Computed values

At the DFT (PBEsol) level, Co₄TiSi₃ (I4/mmm) (P = 9 GPa) shows a volume of 10.5 Å³ per atom.
According to MACE-MPA-0 (machine-learned potential), silver tetracyanoborate (P-43m) has a volume of 18.5 Å³ per atom.
At the r2SCAN+D3(BJ) level, GaInS₂Se (Cmc2₁) shows a volume of 23.3 Å³ per atom.
At the r2SCAN+D3(BJ) level, C24H20Si (P-421c) shows a volume of 9.4 Å³ per atom. Measurements on C24H20Si (P-421c) find a volume of 10.29 Å³/atom (293 K, diffraction).
According to DFT (PBEsol), LaGeO₂Br (I4mm) has a volume of 18.4 Å³ per atom.
According to PET-MAD-S 1.6 (machine-learned potential), In₃AgAu₂Y₂Ca (Ima2) has a volume of 23.1 Å³ per atom.
At the DFT (PBEsol) level, InGa2 (I4/mmm) shows a volume of 20.5 Å³ per atom.
At the DFT (PBEsol) level, Zn₄HfSc₃ (P4/mmm) shows a volume of 17.8 Å³ per atom.
At the MACE-MPA-0 (machine-learned potential) level, rocksalt titanium monoxide shows a volume of 9.7 Å³ per atom. Experiment gives it a volume of 9.89 Å³/atom (diffraction).
According to r2SCAN meta-GGA, Au₈TaHf₃ (Immm) has a volume of 17.9 Å³ per atom.
At the CHGNet 0.3.0 (machine-learned potential) level, Hf5N4 (I4/m) shows a volume of 12.9 Å³ per atom.
At the DFT (PBEsol) level, Ga₂CoFe₅ (Pbam) (uniaxially strained by -0.5% along [100]) shows a volume of 11.6 Å³ per atom.